formula; space group; case; experimental value; functional; remark; highest phonon wavenumber at q = 0 (without LO–TO splitting) [1/cm]
LaAgSi; I4₁md; -; -; r²SCAN; without LO-TO splitting; 288
Mn2As; P4/nmm; +1% uniaxial strain along [100]; -; GGA-PBEsol; without LO-TO splitting; 333
A15 V₃Ga; Pm3̄n; -; -; optPBE-vdW; without LO-TO splitting; 250
InCu4Sn; F-43m; -; -; HSE; without LO-TO splitting; 265
Ba5Mg; P4/mmm; -; -; PET-OMat-S (machine-learned potential); without LO-TO splitting; 145
Ta3NbRh4; I4/mmm; -; -; PET-OMat-S (machine-learned potential); without LO-TO splitting; 217
LaVO₄; I4₁/a; at 1.5 GPa; LaVO4 (P21/c) at ambient pressure: highest zone-centre phonon 882 cm⁻¹ (single crystal, polarized Raman); r²SCAN+D3(BJ)-ATM; without LO-TO splitting; 860
CaCu₂SiO₄; I4̄2m; -; -; HSE; "doubtful: it relaxed to a cell whose proportions differ from the given one's by over 8%; without LO-TO splitting"; 883
Pd₅Ni; P4/mmm; -; -; SevenNet-0 (machine-learned potential); without LO-TO splitting; 206
CuInBi; P6₃mc; in the AuInBi lattice; -; r²SCAN; without LO-TO splitting; 130
In3Al2P4Sb; Imm2; -1.6% uniaxial strain along [100]; -; HSE; without LO-TO splitting; 423
CaZn₂Sn; Fm3̄m; -; -; GGA-PBEsol; without LO-TO splitting; 190